Calculated properties

crystal & symmetry & case & method & remark & result & measured \\
\hline
tetragonal MnRbTe$_2$ & No. 119 & - & DFT (LDA) & - & V/N 31.4 Å³ per atom & - \\
cubic TiSnPb$_2$O$_6$ & No. 225 & -0.75% biaxial strain in the (001) plane & PBEsol+U & - & electron effective mass 0.27 m_e & - \\
Sn5S2Se2Te & Imm2 & +0.75% biaxial strain in the (010) plane & DFT (PBEsol) & - & E$_{strained}$ − E$_{unstrained}$ 1.081 meV/atom; mean in-plane stress (negative in compression) 0.894 GPa & - \\
tetragonal copper(II) oxide (CuO) & No. 131 & - & DFT (PBE) & - & V/N 11.3 Å³ per atom & CuO (C2/c): volume 10.13 Å³/atom (diffraction) \\
orthorhombic potassium pentaselenide (K$_2$Se$_5$) & No. 19 & - & PBEsol+D3(BJ) & - & harmonic mean of the directional hole effective masses 1.451 m_e & - \\
triclinic In$_5$Rh$_2$Mn & No. 2 & - & DFT (PBE) & - & unit cell dimension a 5.584 Å; lattice parameter b 7.121 Å; lattice parameter c 8.637 Å & - \\
hexagonal Li3P & P63/mmc & +2% biaxial strain in the (0001) plane & GW (G0W0@PBEsol) & - & computed minimum direct band gap 2.959 eV & - \\
rhombohedral NbTi$_6$N$_7$ & No. 166 & - & DFT (PBE) & - & density of states within about 0.4 eV of the Fermi energy 0.434 states/eV per atom; shear modulus (VRH average) 180.3 GPa; Hill Young's modulus E$_H$ 445.6 GPa; C11 509.9 GPa; C12 148.9 GPa; C13 181.8 GPa & - \\
PtPdSe4 & P21/c & +0.5% biaxial strain in the (001) plane & optB88-vdW & - & V/N 23.5 Å³ per atom & - \\
rhombohedral Al$_2$Mo$_3$Nb$_3$ & No. 155 & +2% biaxial strain in the (0001) plane, other dimensions held & DFT (PBEsol) & - & density of states within about 0.2 eV of the Fermi energy 0.961 states/eV per atom; E$_{strained}$ − E$_{unstrained}$ 16.05 meV/atom; mean in-plane stress (negative in compression) 8.209 GPa & - \\
WMoN2 & Imm2 & -0.5% uniaxial strain along [100] & DFT (r2SCAN) & - & maximum distance from Mo to its first-shell neighbors 2.208 Å; avg. transverse strain ε$_T$ 0.107 % & - \\
cubic FeTiLa$_2$S$_6$ & No. 225 & - & SevenNet-l3i5 (machine-learned potential) & without LO-TO splitting & maximum zone-center phonon frequency (no LO-TO splitting) 480 cm-1 & - \\